DFT results

L10 RhV was studied in rev-vdW-DF2 (remark: doubtful: it includes the strain energy of another functional's geometry), where its E$_f$ equals -0.36 eV/atom.
Au$_4$PdSc(010) surface [C2/m] (4.3 Å film) was studied in GGA-PBEsol, where its vacuum work function equals 5.05 eV.
Within r²SCAN, NiMo$_2$W$_3$(010) surface [Amm2] (4.8 Å film) is found to have a theoretical band gap of 0.00 eV.
Within vdW-DF2, Al$_3$CoRh$_2$(101) surface [P4/mmm] (11.1 Å film) is found to have a DOS near E$_F$ (about ±0.2 eV) of 0.396 states/eV per atom and a largest atomic spin magnetic moment of 0.000 μB.
Ta7Mo [P4/mmm] was studied in r²SCAN, where its lattice constant a equals 4.638 Å and its unit cell dimension c equals 6.581 Å.
As measured, undoped AlCuCl4 (P-42c) has an optical gap of 4.39 eV (powder, diffuse reflectance). A S-on-Cl substitution (site 1 of 4) in AlCuCl$_4$ [Pna2$_1$] (1 in 16) was studied in r2SCANh, where its theoretical maximum bandgap in the neighbourhood of the Fermi energy equals 3.159 eV, its theoretical energy gap between occupied and unoccupied states equals 0.870 eV, its total spin magnetic moment of the cell equals 1 μB and its largest atomic spin magnetic moment equals 0.360 μB.
Within mBEEF, a sheet of HgGaTeI [P3m1] (2 layers) is found to have an effective mass of electrons of 0.14 m_e.
A Sn-on-Pt substitution in L12-ordered Pt$_3$Co (1 in 24) was studied in GGA-PBEsol (remark: doubtful), where its total spin magnetic moment of the cell equals 21.73 μB.
GaCd$_8$P$_{15}$ [P1] was studied in r2SCAN+rVV10, where its theoretical maximum bandgap in the neighbourhood of the Fermi energy equals 0.511 eV and its theoretical energy gap between occupied and unoccupied states equals 0.511 eV.
Within PBEsol+DMFT, a neutral Fe vacancy (8-fold site) in V4CrFe3 [P4/mmm] (32-atom cell) is found to have a largest local d moment surviving at long times in the paramagnet of 0.604 μB and a largest instantaneous d-shell moment m$_{inst}$ of 1.889 μB.
Within HSE, Cr$_2$PdNiNa$_4$F$_{14}$ [C2/m] (remark: doubtful: it includes the strain energy of another functional's geometry) is found to have an alloy formation enthalpy from the Imma parent compounds Na$_2$NiCrF$_7$ and Na$_2$PdCrF$_7$ of 36.43 meV per atom.
The (110) surface of Zr2MnCu [P4/mmm] (9.0 Å film) was studied in HSE, where its vacuum work function equals 3.97 eV.
Within HSE, a neutral Mo vacancy (site 1 of 2) in Ta4WMo3 [Pmmm] (32-atom cell, from the pure elements) (remark: doubtful: it includes the strain energy of another functional's geometry) is found to have an E$_{form}$ of 3.71 eV.
An As-on-Se substitution in BSeS [P$\bar{1}$] (1 in 12) was studied in HSE06+D3(BJ), where its theoretical maximum bandgap in the neighbourhood of the Fermi energy equals 1.162 eV, its theoretical energy gap between occupied and unoccupied states equals 1.095 eV, its total spin magnetic moment of the cell equals 1 μB and its largest atomic spin magnetic moment equals 0.214 μB.
Within r²SCAN, Na substituting for Ca in Ca2Ta2O7 [Fd-3m] (1 in 8) is found to have a theoretical maximum bandgap in the neighbourhood of the Fermi energy of 2.892 eV and a theoretical energy gap between occupied and unoccupied states of 0.261 eV.
PtCaP(110) surface [Pmc2$_1$] (11.5 Å film) was studied in GGA-PBEsol, where its surface energy γ equals 1.39 J/m².
Within HSE, WSnCdO$_6$(100) surface [P4$_2$nm] (4.8 Å film) is found to have a theoretical band gap of 4.25 eV.
ZrBi$_3$Na$_3$S$_8$ [R$\bar{3}$m] was studied in r2SCAN+rVV10 (remark: doubtful), where its hole eff. mass (directional harmonic avg.) equals 0.504 m_e.
Pt substituting for Pd in YPdAu4 [R3m] (12.5% Pt) was studied in r²SCAN, where its DOS near E$_F$ (about ±0.4 eV) equals 0.401 states/eV per atom.
Pt substituting for Fe in hcp Fe [P63/mmc] (1 in 36) was studied in GGA-PBEsol (remark: doubtful: it relaxed to a cell whose proportions differ from the given one's by over 8%), where its substitution energy E$_{sub}$ equals 0.29 eV.
Within HSE, a thin film exposing the (100) face of ZnPt$_2$SrGe (about 9 Å thick (on the ordered crystal's own axes), with Ir for the outermost Pt) is found to have a vacuum work function of 3.76 eV.
Within HSE, BeLiN [P2$_1$/c] is found to have a lattice constant a of 4.508 Å, a b of 4.710 Å, a unit cell dimension c of 5.763 Å, a density ρ of 1.988 g/cm³, a mean nearest-neighbour distance of 1.763 Å and a conventional unit cell angle β of 125.1 °.
Within PET-OMAD-S+D3(BJ) (machine-learned potential), HgAg$_2$GeTe$_4$(100) surface [I$\bar{4}$2m] (9.5 Å film) is found to have a surface energy γ of 0.66 J/m².
InCuY(10$\bar{1}$0) surface [P$\bar{6}$2m] (19.3 Å film) was studied in SG4, where its vacuum work function equals 3.24 eV.